DFT results

## dhcp aluminum, (0001) slab, 4.7 Å film
GGA-PBEsol results
WF: 4.24 eV
measured: Al (phase not stated): work function = 4.28 eV (polycrystal or average over low-index faces)

## indium aluminum gallium oxide (InAlGa2O6) [R3]
SevenNet-l3i5 (machine-learned potential) results
θ<sub>D</sub> from the mean sound velocity: 561.1 K

## Mo<sub>4</sub>S<sub>5</sub>TeSe<sub>2</sub> [Pm]
LDA results
atomic volume: 18.5 A^3/atom

## YGaAl<sub>2</sub>N<sub>4</sub> [C2/m], (010) slab, 4.6 Å film
GGA-PBEsol results
WF: 4.25 eV

## AlGaAs<sub>2</sub> [P4/mmm], (110) slab, 13.4 Å film
PBE+D3(BJ) results
WF: 4.65 eV

## Cd<sub>5</sub>Se<sub>2</sub>Te<sub>3</sub> [Cm]
HSE06@PBE results
theoretical largest gap near E<sub>F</sub>: 1.150 eV
theoretical electronic gap between occupied and empty levels: 1.150 eV
measured: CdSe0.4Te0.6 (alloy): band gap = 1.32 eV (minimum of gap versus composition)

## CrSBr [Pmmn], sheet, 1 layer
LDA results
ionization potential: 5.88 eV

## SrAuSi<sub>3</sub> [I4mm]
GGA-PBEsol results
a: 4.388 angstrom
cell length c: 9.881 angstrom
measured: a = 4.409, c = 9.947 Å

## Ta [Im-3m], (110) surface, 16.3 Å film
GGA-PBE results
theoretical band gap E<sub>g</sub>: 0.00 eV
measured: bulk Ta (Im-3m): band gap = 0 eV (a metal, no gap)

## luzonite AlGa<sub>3</sub>As<sub>4</sub>
PW91 results
transverse acoustic velocity v<sub>T</sub> in polycrystalline form: 2.933 km s⁻¹
θ<sub>D</sub> from the mean sound velocity: 336.7 K

## GaAl2PAs2 [Cm], Se substituting for P, 1 in 6
PET-OMAD-S (machine-learned potential) results
substitution energy E<sub>sub</sub>: -0.28 eV

## KNa2SbS4 [I-42m], (001) surface, 3.9 Å film
HSE06@PBE results
CBM depth below vacuum: 3.46 eV